Relaxed structures from a DFT study of interstitial Pt in TeO2 (P41212)

They can include metastable forms and reference structures, such as a clean host or a free molecule. Learned potentials proposed many of the starting structures, and made any amorphous part.

A periodic cell (32 O, 1 Pt and 16 Te atoms, charge -2), relaxed in HSE06 with forces of up to 0.24 eV/Å left:
49
Lattice="-9.6885 0 0 0 -9.6885 0 -4.8443 -4.8443 7.7035" pbc="T T T"
Te -4.375 -9.576 0.02
Te -9.365 -9.22 0.104
Te -9.66 -4.664 0.072
O -2.905 -1.345 0.443
O -7.97 -1.278 0.549
O -3.128 -6.11 0.623
O -8.38 -5.993 0.803
O -4.145 -3.65 1.304
O -9.121 -3.523 1.479
O -3.822 -8.736 1.635
O -9.406 -8.448 1.877
Te -2.516 -2.42 1.898
Te -7.487 -2.332 1.977
Te -2.514 -7.173 2.06
Te -7.635 -7.099 2.117
O -6.19 -10.333 2.395
O -6.31 -5.702 2.412
O -11.044 -10.512 2.517
O -10.912 -5.496 2.473
O -3.795 -11.539 3.172
O -8.553 -11.45 3.407
O -3.659 -6.628 3.411
O -8.605 -6.507 3.639
Te -5.083 -9.803 3.786
Te -5.065 -4.92 3.805
Te -9.951 -9.9 3.9
Te -9.938 -4.913 3.944
O -11.52 -3.558 4.12
O -6.599 -8.492 4.31
O -6.601 -3.65 4.317
O -11.504 -8.484 4.359
O -5.623 -6.115 5.146
O -5.617 -10.937 5.162
O -10.641 -10.954 5.259
O -10.601 -5.949 5.341
Te -12.482 -12.211 5.386
O -4.109 -4.048 5.377
Te -7.081 -12.32 5.835
Te -7.09 -7.349 5.754
Te -12.045 -7.482 5.853
O -8.31 -9.149 6.309
O -13.242 -9.109 6.431
O -7.859 -4.409 6.417
O -10.8 -8.049 7.102
O -5.893 -7.872 7.072
O -9.919 -12.734 7.167
O -5.8 -12.515 7.214
Pt -11.867 -13.227 7.507
Te -9.478 -9.679 7.656

A periodic cell (32 O, 1 Pt and 16 Te atoms, charge -3, net moment 1 μB), relaxed in HSE06 with forces of up to 0.11 eV/Å left:
49
Lattice="-9.6885 0 0 0 -9.6885 0 -4.8443 -4.8443 7.7035" pbc="T T T"
Te -4.434 -9.491 0.061
Te -9.642 -4.647 0.069
O -7.857 -1.376 0.404
O -2.973 -1.331 0.427
O -3.088 -6.144 0.612
O -8.632 -6.127 0.894
O -4.097 -3.747 1.294
O -9.071 -3.554 1.496
O -3.835 -8.712 1.694
O -9.49 -8.77 1.885
Te -2.599 -2.422 1.881
Te -7.449 -2.303 1.939
Te -2.502 -7.127 2.117
Te -7.545 -7.047 2.13
O -6.275 -5.685 2.21
O -6.285 -10.292 2.442
O -10.978 -5.41 2.52
O -11.285 -10.499 2.725
O -4.064 -1.911 2.969
O -8.644 -11.388 3.258
O -3.664 -6.546 3.432
Te -9.872 -9.754 3.671
O -8.629 -6.37 3.659
Te -5.022 -9.923 3.767
Te -9.918 -4.854 3.949
Te -5.014 -4.814 3.918
O -11.519 -3.363 4.068
O -11.432 -8.364 4.33
O -6.639 -3.606 4.338
O -6.516 -8.513 4.364
O -5.721 -6.088 5.087
O -5.594 -10.974 5.2
Te -12.179 -11.805 5.341
O -10.495 -10.812 5.29
O -10.676 -5.805 5.376
O -4.09 -4.108 5.417
Te -7.079 -7.396 5.764
Te -7.096 -12.296 5.878
Te -11.97 -7.427 5.869
O -8.195 -9.206 6.341
O -7.927 -4.368 6.418
O -13.113 -9.148 6.53
O -10.661 -8.009 7.038
O -5.81 -7.799 7.07
O -9.879 -12.601 7.24
O -5.829 -12.578 7.254
Pt -11.855 -13.06 7.503
Te -14.159 -14.095 7.641
Te -9.436 -9.74 7.621

A periodic cell (32 O, 1 Pt and 16 Te atoms, charge -4), relaxed in HSE06 with forces of up to 0.17 eV/Å left:
49
Lattice="-9.6885 0 0 0 -9.6885 0 -4.8443 -4.8443 7.7035" pbc="T T T"
Te -9.475 -4.679 0.127
Te -4.766 -4.735 0.089
Te -4.604 -9.539 0.204
O -2.951 -1.282 0.414
O -7.905 -1.293 0.526
O -8.058 -6.021 0.641
O -3.006 -5.893 0.583
O -3.835 -8.391 1.5
O -8.827 -3.586 1.49
O -4.319 -3.578 1.52
O -9.395 -8.168 1.884
Te -2.352 -7.045 1.908
Te -7.753 -7.362 1.97
Te -2.806 -2.34 2.007
Te -7.345 -2.189 2.032
O -5.9 -5.608 2.315
O -6.486 -10.032 2.528
O -10.711 -5.437 2.532
O -4.171 -10.907 2.63
O -11.174 -10.604 3.007
O -8.559 -11.455 3.398
O -3.369 -6.424 3.357
O -8.255 -6.538 3.608
Te -5.228 -9.744 3.916
Te -4.999 -5.311 3.882
O -3.446 -3.287 3.917
Te -9.826 -9.814 3.995
Te -9.645 -4.991 4.026
O -6.782 -3.812 4.396
O -11.423 -8.468 4.457
O -5.48 -6.992 4.65
O -10.683 -3.428 4.665
O -6.894 -9.035 4.831
O -5.485 -11.199 5.072
Te -12.221 -12.291 5.406
O -10.383 -6.11 5.365
O -10.057 -10.644 5.629
Te -7.255 -12.287 5.69
Te -11.98 -7.414 5.873
Te -7.056 -7.449 5.883
O -13.242 -9.051 6.363
O -8.404 -4.155 6.407
O -8.458 -8.698 6.65
Pt -12.611 -13.974 7.127
O -6.09 -12.746 7.141
O -5.837 -7.893 7.25
Te -5.334 -4.916 7.229
O -10.931 -8.027 7.292
O -10.752 -13.033 7.536

A periodic cell (32 O, 1 Pt and 16 Te atoms, charge -4), relaxed in HSE06 with forces of up to 0.11 eV/Å left:
49
Lattice="-9.6885 0 0 0 -9.6885 0 -4.8443 -4.8443 7.7035" pbc="T T T"
Te -4.551 -4.205 0.029
Te -4.678 -9.234 0.117
Pt -5.22 -6.738 0.11
Te -9.642 -4.676 0.074
O -7.9 -1.148 0.538
O -3.464 -1.351 0.619
O -3.237 -6.291 0.761
O -8.152 -5.82 0.923
O -9.22 -3.35 1.349
O -8.921 -8.461 1.462
O -4.542 -3.608 1.846
O -3.934 -8.724 1.879
Te -7.441 -2.255 1.947
Te -2.678 -2.35 1.96
Te -7.339 -7.04 2.099
Te -2.463 -7.241 2.183
O -10.921 -5.66 2.308
O -11.045 -10.54 2.365
O -6.081 -10.435 2.469
O -6.145 -5.535 2.748
O -8.516 -11.307 3.323
O -3.693 -11.431 3.453
O -8.437 -6.731 3.554
O -3.558 -6.568 3.557
Te -9.86 -9.764 3.704
Te -4.888 -9.88 3.83
O -11.76 -3.68 3.793
Te -10.224 -4.762 3.887
Te -4.952 -4.888 4.021
O -6.292 -8.214 4.089
O -11.602 -8.642 4.483
O -6.584 -3.58 4.469
O -10.314 -10.939 5.041
O -10.658 -6.23 5.013
O -5.672 -10.821 5.261
O -8.478 -9.085 5.343
Te -7.322 -7.573 5.518
O -5.42 -5.909 5.476
O -10.37 -3.81 5.736
Te -12.099 -7.398 5.778
Te -7.069 -12.224 5.946
Te -11.674 -12.105 5.989
O -13.226 -9.074 6.461
O -12.994 -4.112 6.485
O -7.919 -13.874 6.786
O -6.181 -8.277 6.901
O -5.673 -12.597 7.154
O -10.865 -7.807 7.188
Te -14.302 -14.305 7.697

A periodic cell (32 O, 1 Pt and 16 Te atoms, charge +4), relaxed in DD-RSH-CAM with forces of up to 0.25 eV/Å left:
49
Lattice="-9.6885 0 0 0 -9.6885 0 -4.8443 -4.8443 7.7035" pbc="T T T"
Pt -7.082 -9.568 0.399
O -3.122 -1.319 0.43
O -3.106 -6.005 0.512
O -7.945 -5.911 0.573
O -8.109 -1.49 0.631
O -8.734 -8.792 1.033
O -4.007 -8.558 1.389
O -4.162 -3.638 1.393
O -9.107 -3.677 1.465
Te -2.599 -6.963 2.002
Te -2.683 -2.33 1.995
Te -7.399 -6.864 2.061
Te -7.608 -2.604 2.068
O -6.288 -10.165 2.232
O -11.086 -10.457 2.495
O -11.217 -5.403 2.607
O -6.271 -5.392 2.606
O -3.928 -11.363 3.171
O -8.801 -6.558 3.207
O -3.937 -6.546 3.245
O -8.606 -11.568 3.438
Te -5.1 -9.691 3.626
Te -9.947 -9.889 3.806
Te -4.927 -4.868 3.805
Te -9.949 -4.991 3.913
O -6.547 -3.542 4.231
O -6.564 -8.333 4.267
O -11.387 -8.575 4.353
O -11.453 -3.571 4.451
O -5.73 -10.765 5.019
O -10.437 -10.916 5.342
O -10.414 -6.104 5.303
O -5.42 -5.686 5.414
Te -7.031 -12.133 5.611
Te -11.905 -12.094 5.79
Te -7.191 -7.577 5.831
Te -11.911 -7.527 5.797
O -13.178 -9.068 6.331
O -8.344 -9.068 6.277
O -8.249 -4.19 6.28
O -12.996 -4.562 6.481
O -5.676 -12.782 6.809
O -10.732 -8.025 7.132
O -5.909 -8.023 7.082
O -10.975 -12.75 7.315
Te -5.041 -4.821 7.292
Te -9.23 -14.487 7.674
Te -14.354 -9.585 7.651
Te -9.506 -9.567 7.686

A periodic cell (32 O, 1 Pt and 16 Te atoms, charge +3, net moment 1 μB), relaxed in DD-RSH-CAM with forces of up to 0.21 eV/Å left:
49
Lattice="-9.6885 0 0 0 -9.6885 0 -4.8443 -4.8443 7.7035" pbc="T T T"
O -2.904 -5.716 0.527
O -8.02 -0.959 0.629
O -3.089 -0.948 0.703
Pt -5.805 -6.812 0.829
O -7.779 -6.261 0.797
O -4.19 -8.034 1.002
O -8.891 -3.525 1.338
O -9.405 -8.379 1.387
O -4.187 -3.469 1.392
Te -2.418 -6.913 1.879
Te -7.437 -2.172 1.906
Te -2.556 -2.202 2.01
Te -7.909 -7.547 2.207
O -6.071 -10.303 2.439
O -10.97 -10.448 2.522
O -10.899 -5.48 2.48
O -6.038 -5.82 2.567
O -3.585 -6.551 3.263
O -8.514 -11.431 3.351
O -3.686 -11.435 3.396
O -8.748 -6.656 3.559
Te -4.899 -5.056 3.815
Te -9.858 -9.906 3.894
Te -4.998 -9.869 3.865
Te -9.9 -4.951 3.97
O -11.335 -8.505 4.333
O -6.509 -3.782 4.272
O -11.488 -3.62 4.294
O -6.52 -8.489 4.361
O -5.605 -10.975 5.218
O -10.438 -10.952 5.28
O -5.38 -6.136 5.263
O -10.547 -5.985 5.35
Te -7.073 -12.362 5.637
Te -12.076 -12.225 5.671
Te -6.954 -7.372 5.746
Te -11.921 -7.522 5.771
O -8.33 -8.906 6.237
O -8.372 -4.336 6.188
O -13.133 -9.132 6.319
O -13.254 -4.098 6.327
O -10.832 -12.827 6.968
O -6.01 -12.887 7.054
O -10.762 -8.086 7.126
O -5.854 -8.011 7.123
Te -9.406 -14.465 7.635
Te -4.769 -14.405 7.583
Te -14.343 -9.441 7.679
Te -9.346 -9.416 7.669

A periodic cell (32 O, 1 Pt and 16 Te atoms, charge +2), relaxed in DD-RSH-CAM:
49
Lattice="-9.6885 0 0 0 -9.6885 0 -4.8443 -4.8443 7.7035" pbc="T T T"
O -2.941 -5.721 0.513
O -8.044 -0.952 0.647
O -3.049 -0.965 0.684
O -7.808 -6.361 0.834
Pt -5.856 -6.964 0.891
O -4.174 -8.106 1.033
O -9.486 -8.383 1.35
O -8.861 -3.557 1.369
O -4.167 -3.405 1.36
Te -2.419 -6.901 1.835
Te -7.426 -2.161 1.906
Te -2.577 -2.236 2.003
Te -7.967 -7.631 2.239
O -10.907 -5.443 2.435
O -10.992 -10.449 2.546
O -6.071 -10.291 2.452
O -6.035 -5.879 2.591
O -3.557 -6.546 3.254
O -8.504 -11.425 3.35
O -3.704 -11.446 3.385
O -8.785 -6.616 3.55
Te -4.888 -5.085 3.79
Te -9.878 -9.898 3.898
Te -4.983 -9.874 3.874
Te -9.884 -4.951 3.919
O -6.527 -3.782 4.25
O -11.514 -3.611 4.282
O -11.32 -8.495 4.362
O -6.449 -8.482 4.407
O -5.607 -10.986 5.214
O -10.424 -10.962 5.285
O -5.311 -6.116 5.277
O -10.585 -5.942 5.307
Te -7.103 -12.372 5.609
Te -12.055 -12.256 5.697
Te -11.925 -7.439 5.751
Te -6.918 -7.365 5.777
O -8.37 -4.352 6.173
O -8.287 -8.8 6.253
O -13.272 -4.095 6.334
O -13.071 -9.121 6.373
O -10.82 -12.901 6.964
O -6.039 -12.9 7.023
O -10.745 -7.87 7.114
O -5.805 -7.996 7.152
Te -9.389 -14.487 7.635
Te -4.811 -14.408 7.566
Te -9.395 -9.341 7.626
Te -14.311 -9.452 7.691

A periodic cell (32 O, 1 Pt and 16 Te atoms, charge +1, net moment 1 μB), relaxed in DD-RSH-CAM with forces of up to 0.13 eV/Å left:
49
Lattice="-9.6885 0 0 0 -9.6885 0 -4.8443 -4.8443 7.7035" pbc="T T T"
Te -4.372 -9.667 0.038
Te -4.648 -4.641 0.007
O -7.92 -5.977 0.5
O -2.94 -1.163 0.549
O -3.182 -5.966 0.585
O -8.192 -1.454 0.699
O -4.074 -8.451 1.377
O -4.109 -3.51 1.374
O -9.266 -8.16 1.451
O -9.03 -3.732 1.514
Te -7.516 -7.051 1.941
Te -2.583 -7.037 1.962
Te -2.539 -2.336 2.008
Te -7.488 -2.482 2.056
O -6.216 -10.476 2.457
O -10.962 -10.439 2.534
O -6.157 -5.587 2.49
O -11.048 -5.475 2.463
O -3.729 -11.385 3.255
O -3.736 -6.6 3.343
O -8.592 -6.434 3.321
O -8.548 -11.573 3.453
Te -5.105 -9.862 3.79
Te -9.897 -4.971 3.825
Te -9.835 -9.849 3.856
Te -5.022 -5.065 3.86
O -11.551 -3.519 4.232
O -6.609 -8.541 4.347
O -11.329 -8.569 4.416
O -6.558 -3.684 4.415
O -5.608 -10.953 5.203
O -10.443 -6.079 5.184
O -10.334 -10.93 5.287
O -5.551 -6.144 5.257
Te -11.968 -12.047 5.611
Te -7.177 -12.191 5.681
Te -7.06 -7.472 5.793
Te -11.901 -7.442 5.792
O -13.513 -13.562 6.227
O -8.36 -9.023 6.32
O -8.266 -4.175 6.314
O -13.172 -8.987 6.371
O -10.948 -12.867 6.928
O -5.927 -8.021 7.145
O -10.74 -7.906 7.149
O -6.111 -12.583 7.199
Pt -11.955 -14.482 7.666
Te -4.93 -14.026 7.685
Te -14.338 -9.548 7.69

A periodic cell (32 O, 1 Pt and 16 Te atoms), relaxed in DD-RSH-CAM:
49
Lattice="-9.6885 0 0 0 -9.6885 0 -4.8443 -4.8443 7.7035" pbc="T T T"
Te -9.475 -4.714 0.01
Te -4.396 -9.682 0.065
O -7.884 -5.948 0.488
O -3.163 -5.984 0.56
O -2.976 -1.169 0.559
O -8.054 -1.581 0.68
O -4.095 -8.44 1.375
O -9.261 -8.045 1.387
O -4.117 -3.546 1.372
O -9.007 -3.765 1.549
Te -7.555 -7.078 1.916
Te -2.563 -7.055 1.939
Te -2.539 -2.344 2.036
Te -7.446 -2.535 2.117
O -6.173 -5.579 2.5
O -11.05 -5.472 2.45
O -11.003 -10.483 2.584
O -6.254 -10.529 2.584
O -3.78 -11.42 3.247
O -3.728 -6.595 3.308
O -8.603 -6.416 3.307
O -8.598 -11.612 3.428
Te -5.015 -5.051 3.833
Te -9.902 -4.967 3.815
Te -9.803 -9.914 3.869
Te -5.108 -9.873 3.853
O -11.589 -3.488 4.184
O -11.308 -8.585 4.427
O -6.579 -8.515 4.368
O -6.568 -3.696 4.453
O -10.447 -6.083 5.169
O -10.243 -10.931 5.325
O -5.621 -10.905 5.296
O -5.483 -6.141 5.254
Te -12.084 -12.047 5.584
Te -7.163 -12.217 5.757
Te -11.886 -7.452 5.782
Te -7.017 -7.437 5.813
O -4.028 -13.142 5.966
O -8.316 -8.985 6.329
O -8.375 -4.184 6.3
O -13.176 -8.978 6.385
O -11.101 -12.891 6.909
O -10.707 -7.913 7.131
O -5.897 -7.996 7.167
O -6.187 -12.653 7.268
Te -14.339 -13.998 7.557
Te -9.479 -9.495 7.68
Pt -11.918 -4.874 7.684

A periodic cell (32 O, 1 Pt and 16 Te atoms, charge -1, net moment 1 μB), relaxed in DD-RSH-CAM with forces of up to 0.11 eV/Å left:
49
Lattice="-9.6885 0 0 0 -9.6885 0 -4.8443 -4.8443 7.7035" pbc="T T T"
Te -9.449 -4.731 0.043
Te -9.667 -9.581 0.143
Te -4.697 -9.481 0.265
O -6.101 -8.114 0.298
O -2.969 -1.077 0.447
O -8.208 -6.192 0.635
O -3.209 -6.115 0.612
O -7.976 -1.289 0.588
O -4.044 -3.605 1.274
O -8.897 -3.678 1.47
O -3.985 -8.565 1.723
O -9.439 -8.804 1.817
Te -2.574 -2.292 1.788
Te -7.417 -7.117 2.046
Te -7.411 -2.288 2.014
Te -2.555 -7.07 2.054
O -6.154 -5.818 2.358
O -10.908 -5.484 2.401
O -6.239 -10.334 2.518
O -11.172 -10.472 2.827
O -3.919 -11.484 2.98
O -8.614 -11.413 3.303
O -8.6 -6.482 3.438
O -3.58 -6.429 3.454
Te -9.758 -9.759 3.746
Te -9.814 -4.972 3.808
Te -5.011 -9.94 3.855
Te -4.97 -4.943 3.936
O -11.36 -3.305 3.885
O -6.503 -8.58 4.412
O -11.329 -8.442 4.411
O -6.763 -3.833 4.586
Te -11.959 -11.758 5.123
O -5.522 -11.1 5.19
O -5.533 -6.197 5.191
O -10.59 -5.891 5.216
O -10.258 -10.89 5.325
O -3.931 -4.117 5.256
Te -11.896 -7.413 5.829
Te -6.995 -7.445 5.789
Te -7.15 -12.312 5.908
O -8.252 -9.097 6.337
O -8.62 -13.56 6.541
O -13.053 -9.076 6.458
Pt -12.347 -13.574 6.756
O -10.65 -7.913 7.098
O -5.839 -7.946 7.134
O -6.014 -12.868 7.294
Te -9.466 -9.56 7.634

A periodic cell (32 O, 1 Pt and 16 Te atoms, charge -2), relaxed in DD-RSH-CAM with forces of up to 0.15 eV/Å left:
49
Lattice="-9.6885 0 0 0 -9.6885 0 -4.8443 -4.8443 7.7035" pbc="T T T"
Te -4.335 -9.548 0.018
Te -9.391 -9.222 0.115
Te -9.634 -4.648 0.081
O -2.872 -1.316 0.45
O -3.142 -6.115 0.625
O -8.023 -1.228 0.622
O -8.406 -5.995 0.819
O -4.087 -3.627 1.261
O -9.101 -3.52 1.468
O -3.814 -8.72 1.618
O -9.42 -8.436 1.84
Te -2.518 -2.384 1.887
Te -7.521 -2.304 2
Te -7.682 -7.092 2.124
Te -2.536 -7.15 2.057
O -6.213 -10.348 2.431
O -6.393 -5.713 2.472
O -10.938 -5.498 2.475
O -11.054 -10.51 2.552
O -3.806 -11.524 3.124
O -8.582 -11.445 3.41
O -3.675 -6.609 3.383
O -8.673 -6.549 3.612
Te -5.075 -9.833 3.775
Te -5.112 -4.915 3.794
Te -9.971 -9.915 3.924
Te -9.972 -4.944 3.939
O -11.484 -3.57 4.144
O -6.544 -8.504 4.337
O -6.592 -3.656 4.344
O -11.516 -8.519 4.388
O -5.601 -10.957 5.133
O -5.63 -6.103 5.127
O -10.621 -10.966 5.267
O -10.653 -5.982 5.297
O -4.104 -4.041 5.298
Te -12.489 -12.267 5.376
Te -7.039 -7.368 5.746
Te -7.04 -12.312 5.84
Te -12.027 -7.512 5.856
O -8.268 -9.138 6.322
O -13.206 -9.11 6.48
O -7.817 -4.352 6.469
O -5.849 -7.865 7.047
O -10.763 -8.054 7.071
O -9.946 -12.766 7.181
O -5.752 -12.506 7.174
Pt -11.888 -13.257 7.499
Te -9.437 -9.649 7.646

A periodic cell (32 O, 1 Pt and 16 Te atoms, charge -3, net moment 1 μB), relaxed in DD-RSH-CAM with forces of up to 0.12 eV/Å left:
49
Lattice="-9.6885 0 0 0 -9.6885 0 -4.8443 -4.8443 7.7035" pbc="T T T"
Te -9.625 -4.619 0.046
Te -4.395 -9.457 0.072
O -7.871 -1.367 0.448
O -2.952 -1.304 0.453
O -3.094 -6.102 0.649
O -8.671 -6.108 0.897
O -4.094 -3.691 1.255
O -9.069 -3.55 1.461
O -3.786 -8.663 1.661
O -9.521 -8.841 1.875
Te -2.628 -2.39 1.885
Te -7.482 -2.302 1.954
Te -2.506 -7.086 2.12
Te -7.572 -6.974 2.12
O -6.307 -5.651 2.179
O -6.33 -10.338 2.5
O -10.994 -5.399 2.549
O -11.312 -10.521 2.753
O -4.079 -1.889 2.95
O -8.706 -11.399 3.232
O -3.666 -6.522 3.42
O -8.625 -6.325 3.609
Te -9.889 -9.785 3.654
Te -5.054 -9.95 3.778
Te -5.012 -4.82 3.936
Te -9.951 -4.844 3.96
O -11.506 -3.39 4.124
O -11.441 -8.373 4.33
O -6.509 -8.559 4.388
O -6.607 -3.614 4.385
O -5.767 -6.123 5.007
O -5.58 -10.99 5.2
O -10.507 -10.818 5.264
O -10.647 -5.866 5.341
Te -12.156 -11.81 5.358
O -4.089 -4.176 5.409
Te -7.061 -7.427 5.748
Te -11.936 -7.444 5.849
Te -7.052 -12.315 5.902
O -8.156 -9.182 6.372
O -13.094 -9.133 6.539
O -7.893 -4.335 6.466
O -10.637 -8.037 6.997
O -5.787 -7.797 7.03
O -9.892 -12.628 7.236
O -5.785 -12.595 7.239
Pt -11.867 -13.076 7.517
Te -9.408 -9.699 7.619
Te -14.164 -14.118 7.662

A periodic cell (32 O, 1 Pt and 16 Te atoms, charge -4), relaxed in DD-RSH-CAM with forces of up to 0.17 eV/Å left:
49
Lattice="-9.6885 0 0 0 -9.6885 0 -4.8443 -4.8443 7.7035" pbc="T T T"
Te -9.387 -4.679 0.009
Te -4.669 -4.734 0.123
Te -4.56 -9.581 0.222
O -7.867 -5.88 0.543
O -7.836 -1.402 0.469
O -2.966 -5.955 0.648
O -2.967 -1.253 0.565
O -8.848 -3.633 1.426
O -3.832 -8.426 1.487
O -9.525 -7.701 1.599
O -4.379 -3.698 1.656
Te -7.797 -7.24 1.859
Te -2.324 -7.057 1.977
Te -7.424 -2.245 2.028
Te -2.896 -2.337 2.149
O -5.934 -5.738 2.272
O -4.373 -10.98 2.629
O -6.682 -10.114 2.609
O -10.863 -5.448 2.671
O -8.78 -11.516 3.231
O -11.41 -10.652 3.184
O -3.459 -6.487 3.352
O -8.289 -6.487 3.523
Te -9.865 -9.856 3.815
Te -5.016 -5.358 3.785
Te -5.37 -9.778 3.895
Te -9.645 -5.012 4.014
O -3.439 -3.105 4.061
O -11.296 -8.398 4.418
O -6.795 -3.811 4.392
O -5.553 -6.925 4.638
O -10.669 -3.47 4.719
O -6.984 -8.952 4.81
O -5.607 -11.139 5.121
O -10.278 -6.122 5.376
Te -12.104 -12.294 5.546
O -9.832 -10.471 5.504
Te -7.281 -12.366 5.727
Te -11.846 -7.427 5.871
Te -7.025 -7.436 5.92
O -13.134 -9.016 6.3
O -8.36 -4.233 6.435
O -8.21 -8.671 6.942
O -6.081 -12.795 7.098
O -5.694 -7.883 7.14
Pt -12.582 -14.034 7.168
O -10.779 -8.07 7.236
Te -5.309 -4.93 7.286
O -10.704 -13.08 7.463

A periodic cell (32 O, 1 Pt and 16 Te atoms, charge -4), relaxed in DD-RSH-CAM with forces of up to 0.17 eV/Å left:
49
Lattice="-9.6885 0 0 0 -9.6885 0 -4.8443 -4.8443 7.7035" pbc="T T T"
Te -4.588 -4.159 0.011
Te -4.645 -9.206 0.139
Pt -5.207 -6.717 0.099
Te -9.613 -4.664 0.087
O -3.451 -1.301 0.637
O -7.892 -1.094 0.555
O -3.24 -6.272 0.775
O -8.152 -5.77 1.01
O -9.211 -3.303 1.294
O -8.919 -8.408 1.447
O -4.555 -3.562 1.792
O -3.924 -8.688 1.857
Te -7.459 -2.217 1.929
Te -2.705 -2.33 1.956
Te -7.36 -7.027 2.119
Te -2.475 -7.205 2.178
O -10.932 -5.669 2.334
O -11.083 -10.57 2.413
O -6.093 -10.448 2.486
O -6.128 -5.581 2.773
O -8.538 -11.279 3.279
O -3.73 -11.439 3.417
O -8.403 -6.775 3.597
O -3.551 -6.566 3.557
Te -9.885 -9.796 3.706
Te -4.906 -9.902 3.827
O -11.786 -3.691 3.772
Te -10.279 -4.758 3.911
Te -4.96 -4.915 4.029
O -6.256 -8.252 4.1
O -11.574 -8.674 4.54
O -6.568 -3.612 4.49
O -10.299 -10.989 5.016
O -10.728 -6.23 4.992
O -5.661 -10.851 5.232
O -8.444 -9.156 5.291
Te -7.311 -7.664 5.508
O -5.385 -5.904 5.486
O -10.402 -3.825 5.734
Te -12.108 -7.423 5.771
Te -7.043 -12.244 5.935
Te -11.655 -12.109 5.978
O -12.973 -13.755 6.515
O -13.196 -9.09 6.5
O -7.928 -13.83 6.789
O -6.163 -8.367 6.855
O -5.665 -12.613 7.126
O -10.877 -7.772 7.174
Te -14.268 -14.262 7.702

A periodic cell (32 O and 16 Te atoms), relaxed in HSE06 with forces of up to 0.11 eV/Å left:
48
Lattice="-9.6885 0 0 0 -9.6885 0 -4.8443 -4.8443 7.7035" pbc="T T T"
O -7.941 -6.068 0.496
O -3.101 -6.066 0.494
O -7.944 -1.222 0.494
O -3.103 -1.227 0.5
O -8.957 -8.487 1.411
O -4.112 -8.486 1.406
O -8.953 -3.642 1.41
O -4.115 -3.642 1.411
Te -7.405 -7.151 1.926
Te -2.566 -7.15 1.924
Te -7.405 -2.306 1.925
Te -2.563 -2.308 1.933
O -10.972 -10.391 2.448
O -6.129 -10.387 2.448
O -10.969 -5.547 2.447
O -6.132 -5.55 2.456
O -8.549 -11.473 3.31
O -3.707 -11.476 3.317
O -8.55 -6.634 3.313
O -3.707 -6.633 3.312
Te -9.829 -9.873 3.835
Te -4.985 -9.876 3.837
Te -9.829 -5.033 3.837
Te -4.983 -5.033 3.839
O -11.398 -8.546 4.355
O -6.552 -8.542 4.359
O -11.397 -3.699 4.359
O -6.55 -3.702 4.359
O -10.344 -10.966 5.261
O -5.507 -10.966 5.263
O -10.351 -6.122 5.262
O -5.497 -6.121 5.266
Te -11.92 -12.299 5.784
Te -7.079 -12.299 5.781
Te -11.923 -7.457 5.78
Te -7.078 -7.455 5.786
O -13.212 -9.036 6.291
O -8.368 -9.031 6.295
O -13.211 -4.184 6.298
O -8.367 -4.195 6.296
O -10.787 -12.835 7.175
O -5.952 -12.831 7.179
O -10.795 -7.99 7.177
O -5.95 -7.992 7.182
Te -14.343 -14.413 7.688
Te -9.497 -14.418 7.685
Te -14.338 -9.572 7.69
Te -9.5 -9.57 7.687

A periodic cell (32 O, 1 Pt and 16 Te atoms, charge +2), relaxed in HSE06 with forces of up to 0.15 eV/Å left:
49
Lattice="-9.6885 0 0 0 -9.6885 0 -4.8443 -4.8443 7.7035" pbc="T T T"
Te -4.702 -4.61 0.025
Te -9.698 -9.353 0.096
O -3.239 -6.011 0.531
O -7.926 -5.873 0.523
O -2.617 -1.126 0.558
O -7.931 -0.871 0.872
Pt -6.269 -9.372 1.044
O -4.294 -8.774 1.122
O -9.091 -3.427 1.278
O -4.098 -3.395 1.319
O -9.202 -8.16 1.451
Te -2.605 -7.054 1.937
Te -7.536 -6.95 1.997
Te -7.541 -2.427 2.003
Te -2.433 -2.318 2.071
O -11.106 -5.538 2.438
O -6.17 -5.423 2.481
O -10.901 -10.442 2.584
O -6.132 -10.493 2.661
O -3.663 -11.386 3.336
O -3.841 -6.716 3.285
O -8.631 -6.42 3.413
O -8.571 -11.636 3.475
Te -4.882 -9.816 3.937
Te -4.999 -4.996 3.88
Te -9.992 -4.925 3.851
Te -9.833 -9.907 4.018
O -6.55 -8.508 4.305
O -11.626 -3.663 4.323
O -6.392 -3.503 4.291
O -11.366 -8.522 4.378
O -10.488 -6.035 5.245
O -5.614 -6.049 5.293
O -10.418 -11.002 5.404
O -5.452 -10.855 5.37
Te -7.112 -12.208 5.705
Te -7.096 -7.451 5.727
Te -12.076 -12.315 5.836
Te -11.997 -7.424 5.757
O -8.22 -4.207 6.029
O -13.275 -9.027 6.209
O -8.472 -8.994 6.259
O -13.399 -4.116 6.363
O -10.911 -13.11 7.054
O -5.993 -8.043 7.106
O -6.094 -12.739 7.213
O -10.922 -7.878 7.208
Te -9.019 -5.223 7.392
Te -14.405 -9.536 7.616
